Computed values

Crystal; Symmetry; System; measured; Theory; net spin moment [μB per atom]
Ni3Pt; P6_3/mmc; keeping the Ni3Fe lattice; unstrained Ni0.75Pt0.25 (alloy): saturation moment per atom = 0.44 μB; DFT (LDA); 0.5
paramelaconite (Cu4O3); -; -; -; DFT-HSE06; 0.3
ZnVO3; C2/c; ferromagnetic (001) planes stacked antiferromagnetically; -; SOGGA; 0.0
UZr2O6; C2/m; -; -; OFR2; 0.2
USb; Pm-3m; -; -; DFT-HSE06; 1.5
MnSnSe4; P2/m; spins up-up-down-down; -; HISS; 0.0
Ta4CrMn3; P4/mmm; -; -; rMS-RPBEl; 0.1
HfVSeTe3; Pm; -; -; r²SCAN+SOC; 0.2
MgMnSe2; P-4m2; -; -; DFT-HSE06; 1.2
TmZnSn; P63/mmc; on the lattice of TmZnAl; -; DFT-HSE06; 0.3
Sc2CrAg; P4/mmm; -; -; DFT-PBEsol; 0.5
CoPt; Pnma; -; CoPt (P4/mmm): saturation moment per atom = 1.2 μB (magnetization); r²SCAN+rVV10; 1.2